Calculated properties

Be2SiO4 in Pc by r2SCAN → fully quasi-harmonic mean linear thermal expansivity at T = 300 K computed with r2SCAN 4.0 ppm/°C, fraction of the positive contribution to thermal expansion canceled by modes with negative Grüneisen parameters at 300 K (r2SCAN) 0.00 % [experiment: Be2SiO4 (phenacite, R-3): linear thermal expansion coefficient = 6.4 10⁻⁶/K]
InAl4P5 in I-4 by r2SCAN+rVV10 → fully quasi-harmonic mean linear thermal expansivity at T = 300 K computed with r2SCAN 3.5 ppm/°C, degree of cancellation of the positive thermal expansivity contribution by negative-γ phonon modes at T = 300 K (r2SCAN with dispersion correction) 24 %, vdW-corrected r2SCAN thermoelastic relaxation strength at T = 300 K 1.76 parts per thousand
Mg₆ZnBe₅Si₆O₂₄ in P1 by r2SCAN → fully quasi-harmonic mean linear thermal expansivity at T = 300 K computed with r2SCAN 2.2 ppm/°C, fraction of the positive contribution to thermal expansion canceled by modes with negative Grüneisen parameters at 300 K (r2SCAN) 38 %, thermoelastic relaxation strength Δ_TE (r²SCAN, T = 300 K) 0.71 parts per thousand
LiTi₂N₃ in Immm by r2SCAN → fully quasi-harmonic mean linear thermal expansivity at T = 300 K computed with r2SCAN 15.1 ppm/°C, fraction of the positive contribution to thermal expansion canceled by modes with negative Grüneisen parameters at 300 K (r2SCAN) 0.00 %
ZnBeO₂ in I-42d by r2SCAN → fully quasi-harmonic mean linear thermal expansivity at T = 300 K computed with r2SCAN 5.5 ppm/°C, fraction of the positive contribution to thermal expansion canceled by modes with negative Grüneisen parameters at 300 K (r2SCAN) 4 %, ratio of lattice thermal conductivity to coefficient of linear thermal expansion at 300 K (r2SCAN) 4.98 MW/m
NaBiSe₂ in Fd-3m by r2SCAN+rVV10 → fully quasi-harmonic mean linear thermal expansivity at T = 300 K computed with r2SCAN 23.4 ppm/°C, fraction of the positive contribution to thermal expansion canceled by modes with negative Grüneisen parameters at 300 K (r2SCAN) 1 %, Young's modulus × (r2SCAN+vdW average linear CTE at 300 K)² 27.0 J/(m³ K²)
chalcopyrite-type LiPN₂ by r2SCAN → fully quasi-harmonic mean linear thermal expansivity at T = 300 K computed with r2SCAN 7.3 ppm/°C, fraction of the positive contribution to thermal expansion canceled by modes with negative Grüneisen parameters at 300 K (r2SCAN) 0.00 %
ScAl3Se6 in P-31c by r2SCAN → fully quasi-harmonic mean linear thermal expansivity at T = 300 K computed with r2SCAN 12.3 ppm/°C, fraction of the positive contribution to thermal expansion canceled by modes with negative Grüneisen parameters at 300 K (r2SCAN) 1 %
Mg₃TiNi₈Ge₄ in Pm-3m by r2SCAN → fully quasi-harmonic mean linear thermal expansivity at T = 300 K computed with r2SCAN 21.3 ppm/°C, fraction of the positive contribution to thermal expansion canceled by modes with negative Grüneisen parameters at 300 K (r2SCAN) 0.00 %
HfTiTa₂Al₃ in P-6m2 by r2SCAN → fully quasi-harmonic mean linear thermal expansivity at T = 300 K computed with r2SCAN 7.9 ppm/°C, fraction of the positive contribution to thermal expansion canceled by modes with negative Grüneisen parameters at 300 K (r2SCAN) 0.00 %
In₃AlN₄ in I-42m by r2SCAN+rVV10 → fully quasi-harmonic mean linear thermal expansivity at T = 300 K computed with r2SCAN 3.6 ppm/°C, degree of cancellation of the positive thermal expansivity contribution by negative-γ phonon modes at T = 300 K (r2SCAN with dispersion correction) 6 %, vdW-corrected r2SCAN thermoelastic relaxation strength at T = 300 K 2.52 parts per thousand
sodalite-type Mg₄P₆N₁₂S by r2SCAN → fully quasi-harmonic mean linear thermal expansivity at T = 300 K computed with r2SCAN 2.7 ppm/°C, fraction of the positive contribution to thermal expansion canceled by modes with negative Grüneisen parameters at 300 K (r2SCAN) 11 %
CaAs₂O₆ in P-31m by r2SCAN → fully quasi-harmonic mean linear thermal expansivity at T = 300 K computed with r2SCAN 6.2 ppm/°C, fraction of the positive contribution to thermal expansion canceled by modes with negative Grüneisen parameters at 300 K (r2SCAN) 2 %, ratio of lattice thermal conductivity to coefficient of linear thermal expansion at 300 K (r2SCAN) 2.84 MW/m
Pd₃Cu₃Sn₂ in P-6m2 by r2SCAN → fully quasi-harmonic mean linear thermal expansivity at T = 300 K computed with r2SCAN 21.8 ppm/°C, fraction of the positive contribution to thermal expansion canceled by modes with negative Grüneisen parameters at 300 K (r2SCAN) 0.00 %
LiAlP₂S₆ in P-31c by r2SCAN+rVV10 → fully quasi-harmonic mean linear thermal expansivity at T = 300 K computed with r2SCAN 17.5 ppm/°C, fraction of the positive contribution to thermal expansion canceled by modes with negative Grüneisen parameters at 300 K (r2SCAN) 0.00 %, minimum principal CTE α_min at 300 K (r2SCAN) 12.5 ppm/°C, largest principal thermal expansion coefficient at 300 K calculated with r2SCAN 21.9 ppm/°C
ScVCrSn in F-43m by r2SCAN → fully quasi-harmonic mean linear thermal expansivity at T = 300 K computed with r2SCAN 12.4 ppm/°C, fraction of the positive contribution to thermal expansion canceled by modes with negative Grüneisen parameters at 300 K (r2SCAN) 0.00 %
thortveitite (Sc₂Si₂O₇) by r2SCAN → fully quasi-harmonic mean linear thermal expansivity at T = 300 K computed with r2SCAN 2.6 ppm/°C, fraction of the positive contribution to thermal expansion canceled by modes with negative Grüneisen parameters at 300 K (r2SCAN) 28 % [experiment: linear thermal expansion coefficient = 5.4 10⁻⁶/K (polycrystal, 295 to 1523 K, dilatometry up to 1250 °C)]
AlMoO₄ in C2/m by r2SCAN → fully quasi-harmonic mean linear thermal expansivity at T = 300 K computed with r2SCAN 4.4 ppm/°C, fraction of the positive contribution to thermal expansion canceled by modes with negative Grüneisen parameters at 300 K (r2SCAN) 4 %, ratio of lattice thermal conductivity to coefficient of linear thermal expansion at 300 K (r2SCAN) 6.35 MW/m
CdAl₂O₄ in R-3 by r2SCAN → fully quasi-harmonic mean linear thermal expansivity at T = 300 K computed with r2SCAN 0.3 ppm/°C, fraction of the positive contribution to thermal expansion canceled by modes with negative Grüneisen parameters at 300 K (r2SCAN) 86 %
LiNi₃ in Imm2 by r2SCAN → fully quasi-harmonic mean linear thermal expansivity at T = 300 K computed with r2SCAN 14.2 ppm/°C, fraction of the positive contribution to thermal expansion canceled by modes with negative Grüneisen parameters at 300 K (r2SCAN) 0.00 %, Young's modulus times the square of the r2SCAN mean linear thermal expansion coefficient at 300 K 29.9 J/(m³ K²)
tetragonal WSi₂ in I4/mmm by r2SCAN → fully quasi-harmonic mean linear thermal expansivity at T = 300 K computed with r2SCAN 6.6 ppm/°C, fraction of the positive contribution to thermal expansion canceled by modes with negative Grüneisen parameters at 300 K (r2SCAN) 0.00 % [experiment: linear thermal expansion coefficient = 8.28 10⁻⁶/K (C11b)]
ErGaO3 in P63cm by r2SCAN → fully quasi-harmonic mean linear thermal expansivity at T = 300 K computed with r2SCAN 7.8 ppm/°C, fraction of the positive contribution to thermal expansion canceled by modes with negative Grüneisen parameters at 300 K (r2SCAN) 0.00 %, minimum principal CTE α_min at 300 K (r2SCAN) -0.1 ppm/°C, largest principal thermal expansion coefficient at 300 K calculated with r2SCAN 11.4 ppm/°C, axial CTE anisotropy Δα (max − min) at T = 300 K, r2SCAN 11.5 ppm/°C, r2SCAN linear CTE along the least expanding axis at 300 K -0.1 ppm/°C
Lu₃Au₃Sb₄ in I-43d by r2SCAN → fully quasi-harmonic mean linear thermal expansivity at T = 300 K computed with r2SCAN 15.5 ppm/°C, fraction of the positive contribution to thermal expansion canceled by modes with negative Grüneisen parameters at 300 K (r2SCAN) 0.00 %
NdAg₂Ge₂ in I4/mmm by r2SCAN → fully quasi-harmonic mean linear thermal expansivity at T = 300 K computed with r2SCAN 17.8 ppm/°C, fraction of the positive contribution to thermal expansion canceled by modes with negative Grüneisen parameters at 300 K (r2SCAN) 0.00 %, Young's modulus times the square of the r2SCAN mean linear thermal expansion coefficient at 300 K 31.2 J/(m³ K²)
BaLa2ZnO5 in I4/mcm by r2SCAN → fully quasi-harmonic mean linear thermal expansivity at T = 300 K computed with r2SCAN 15.2 ppm/°C, fraction of the positive contribution to thermal expansion canceled by modes with negative Grüneisen parameters at 300 K (r2SCAN) 0.00 %, absolute difference between the r2SCAN mean linear thermal expansion coefficient at 300 K and 17 × 10⁻⁶/K 3.2 ppm/°C
Ca₃MgAl₆O₁₃ in R3m by r2SCAN → fully quasi-harmonic mean linear thermal expansivity at T = 300 K computed with r2SCAN 2.2 ppm/°C, fraction of the positive contribution to thermal expansion canceled by modes with negative Grüneisen parameters at 300 K (r2SCAN) 47 %
YRh(BO₃)₂ in R-3 by r2SCAN → fully quasi-harmonic mean linear thermal expansivity at T = 300 K computed with r2SCAN 3.4 ppm/°C, minimum principal CTE α_min at 300 K (r2SCAN) 0.8 ppm/°C, largest principal thermal expansion coefficient at 300 K calculated with r2SCAN 8.4 ppm/°C
MnNiZn in Cmcm by r2SCAN → fully quasi-harmonic mean linear thermal expansivity at T = 300 K computed with r2SCAN 16.0 ppm/°C, fraction of the positive contribution to thermal expansion canceled by modes with negative Grüneisen parameters at 300 K (r2SCAN) 0.00 %
2H-CuAlO₂ in P6₃/mmc by r2SCAN → fully quasi-harmonic mean linear thermal expansivity at T = 300 K computed with r2SCAN 6.5 ppm/°C, fraction of the positive contribution to thermal expansion canceled by modes with negative Grüneisen parameters at 300 K (r2SCAN) 2 %, minimum principal CTE α_min at 300 K (r2SCAN) 2.1 ppm/°C, largest principal thermal expansion coefficient at 300 K calculated with r2SCAN 8.5 ppm/°C [experiment: CuAlO2 (delafossite, R-3m): linear thermal expansion coefficient = 11.2 10⁻⁶/K (along a, 298 to 1273 K)]
rhombohedral LaOF by r2SCAN → fully quasi-harmonic mean linear thermal expansivity at T = 300 K computed with r2SCAN 12.9 ppm/°C, fraction of the positive contribution to thermal expansion canceled by modes with negative Grüneisen parameters at 300 K (r2SCAN) 0.00 %, minimum principal CTE α_min at 300 K (r2SCAN) 10.5 ppm/°C, largest principal thermal expansion coefficient at 300 K calculated with r2SCAN 15.0 ppm/°C, axial CTE anisotropy Δα (max − min) at T = 300 K, r2SCAN 4.5 ppm/°C
CoAs in Pnma by r2SCAN → fully quasi-harmonic mean linear thermal expansivity at T = 300 K computed with r2SCAN 13.0 ppm/°C, fraction of the positive contribution to thermal expansion canceled by modes with negative Grüneisen parameters at 300 K (r2SCAN) 0.00 %, absolute difference between the r2SCAN mean linear thermal expansion coefficient at 300 K and 21 × 10⁻⁶/K 8.9 ppm/°C
LiMn₂Te₃ in Imm2 by r2SCAN → fully quasi-harmonic mean linear thermal expansivity at T = 300 K computed with r2SCAN 7.3 ppm/°C, fraction of the positive contribution to thermal expansion canceled by modes with negative Grüneisen parameters at 300 K (r2SCAN) 54 %